Computed values

compound & space group & system & functional & remark & result & experimental value \\
\hline
intermetallic AgIn & P-6m2, no. 187 & - & PBEsol & - & density of states N(E) averaged over approximately EF ± 0.2 eV 0.283 states/eV per atom & - \\
intermetallic CoCu2Ni & Cmmm, no. 65 & - & revPBE & - & density of states N(E) averaged over approximately EF ± 0.2 eV 1.220 states/eV per atom; mean Fermi velocity ⟨vF⟩ 2.406 10⁵ m/s; spin polarization near EF -66.71 %; maximum site-projected spin moment 1.715 μB & - \\
InAlPSb & Pmm2, no. 25 & - & r2SCAN & - & atomic volume 27.3 Å³ per atom & - \\
molybdenum chromium oxide (MoCrO6) & Amm2, no. 38 & - & r2SCAN & - & calculated Eg (direct) 2.220 eV & - \\
aluminum gallium phosphide (AlGa3P4) & R3m, no. 160 & - & PBEsol & - & hole effective mass mh* harmonically averaged over directions 0.234 m_e & - \\
Al3PAsSb & P3m1 & - & PBEsol & - & formation energy per atom -0.32 eV atom⁻¹ & - \\
niobium tantalum silicide (NbTa3Si4) & Pmm2, no. 25 & - & r2SCAN & - & density of states N(E) averaged over approximately EF ± 0.2 eV 0.336 states/eV per atom & - \\
manganese vanadium sulfide (MnVS4) & Cmmm, no. 65 & - & r2SCAN & doubtful & calculated electronic band gap 0.00 eV & - \\
hafnium titanium oxide (Hf2TiO6) & P-3m1, no. 164 & at the lattice parameters of Hf2ZrO6 & PBE & - & electron effective mass m* 2.27 m_e & - \\
rutile NiF2 & P42/mnm & +3% biaxial strain in the (001) plane & LDA & doubtful & atomic volume 10.3 Å³ per atom & unstrained NiF2 (P42/mnm): volume = 11.11 Å³/atom (diffraction) \\
CuAl2-type Ta2Ni & I4/mcm & - & TPSS & - & density of states N(E) averaged over approximately EF ± 0.2 eV 0.983 states/eV per atom & - \\
cadmium zinc sulfide (CdZnS2) & R3m, no. 160 & shear strain of +3.38% between the [11-20] and [1-100] directions & PBE & - & mean nearest-neighbour distance 2.405 Å; distance from zinc to the closest atom in its first coordination shell 2.345 Å; largest Zn–ligand distance in the first coordination shell 2.442 Å & - \\